compound & space group & case & functional & result & measured \\
\hline
orthorhombic Ca$_2$Pd$_2$Ge & Cmce & (131) slab, slab: large & RPBE & adsorption energy of H by RPBE -0.73 eV & - \\
trigonal CoNi$_2$H & P-3m1 & - & r²SCAN & shear modulus 81 GPa; Young's modulus 215 GPa & - \\
rhombohedral ScBO & R-3m & - & r²SCAN & density 3.63 g/cm³; energy above competing phases 309 meV/atom; cohesive energy 6.50 eV/atom; states at Fermi level 0.09 per eV per atom & - \\
Ga3AlN4 & Cm & - & HSE06 & calculated least direct gap 3.71 eV; calculated band gap with spin-orbit coupling 3.70 eV & Al0.25Ga0.75N (alloy, amorphous): optical gap 4.1 eV (film, from transmission cutoff near 300 nm, UV-visible transmission); Ga3AlN4 (alloy, P63mc): band gap 3.95 eV (film, 106 nm, 300 K, spectroscopic ellipsometry) \\
rhombohedral MnTiN$_2$ & R-3m & - & r²SCAN & largest atomic moment 3.46 μB; magnetisation 0.00 T; size of the spin polarisation at Fermi level 0.00 %; lead of parallel spins over the best other order -60 meV per magnetic atom & - \\
orthorhombic RhPdZnBi & Cmcm & (010) slab & PBEsol & surface energy 0.61 J/m² & - \\
orthorhombic TaIrAu & Pnma & (001) slab & r²SCAN & surface energy 2.05 J/m² & - \\
Sc2C & Fd-3m & (100) surface & r²SCAN & work function 3.11 eV & - \\